Within PBEsol, ordered Mg₀.₄Zn₀.₆Se (I4/mmm) is found to have a calculated energy gap of 0.00 eV.
Within HSE06, HfW₂N₃ (R32) is found to have a calculated energy gap of 0.00 eV.
Ti2NbCu6 (P6/mmm) was studied in MS2, where its calculated energy gap equals 0.00 eV.
TaVMn (Imma) was studied in HSE06, where its calculated energy gap equals 0.00 eV.
Within rSCAN, CaMg₅As₄ (P3̄m1) is found to have a calculated energy gap of 1.45 eV.
Within evGW0@r2SCAN, chalcopyrite ZnGeAs₂ (I4̄2d) is found to have a calculated energy gap of 1.22 eV. When it is measured, the band gap is 1.15 eV.
Mo₂Ru₃Ni (P6̄m2) (+2.25% shear strain between [11-20] and [1-100]) was studied in r2SCAN, where its calculated energy gap equals 0.00 eV.
RbKZn₂P₂ (P3̄m1) was studied in r2SCANh+SOC, where its calculated energy gap equals 1.67 eV.
Within PBEsol, BeZn₃Se₂Te₂ (Pmm2) is found to have a calculated energy gap of 1.34 eV.
LuCuO₂ (R3̄m) was studied in AM05, where its calculated energy gap equals 2.40 eV.
Ag2InBS4 (I-4) was studied in HSE06, where its calculated energy gap equals 2.17 eV.
MgZn₄S₃Se₂ (R3m) (+3.6% uniaxial strain along [1-100], other dimensions held) was studied in GW (G0W0 from r2SCAN), where its calculated energy gap equals 2.81 eV.
Within PBEsol+DMFT, W₃Ru (Immm) is found to have a calculated energy gap of 0.00 eV.
Within evGW@r2SCAN, BaSnO₃ (Imma) is found to have a calculated energy gap of 3.24 eV. Measurements on BaSnO3 (Pm-3m) find a band gap of 3.15 eV (powder, diffuse reflectance).
Within DSH, RbLiSeO₄ (F4̄3m) (on the lattice of CsLiSeO4) is found to have a calculated energy gap of 9.12 eV.
Within HISS+SOC, PbHg₂ZnS₄ (R3m) (on the lattice of CdHg2ZnS4) is found to have a calculated energy gap of 1.81 eV.
Ag₃AsS₄ (Pmn2₁) was studied in r2SCAN+D4, where its calculated energy gap equals 1.00 eV.
Within PBEsol, Cu4Sn (I4/m) (-1.6% biaxial strain in the (001) plane) is found to have a calculated energy gap of 0.00 eV.
B₅As₂Sb₃ (Imm2) was studied in HSE06, where its calculated energy gap equals 1.25 eV.
TiSnPtS₆ (R3) (at 2 GPa) was studied in PBEsol+DMFT, where its calculated energy gap equals 0.50 eV.
In₃N₂P (P31m) was studied in HSE06, where its calculated energy gap equals 0.00 eV.
Within r2SCAN, AlSb (F-43m) (-2.4% biaxial strain in the (001) plane) is found to have a calculated energy gap of 1.27 eV. Measurements on unstrained AlSb (zincblende, F-43m) find a band gap of 1.6 eV (0 K).
Within r2SCAN+rVV10, Cd4S3Te (Cm) (-1.5% uniaxial strain along [100], other dimensions held) is found to have a calculated energy gap of 0.89 eV.
Rb₂SrSnTe₄ (I4̄2m) was studied in LDA, where its calculated energy gap equals 1.13 eV.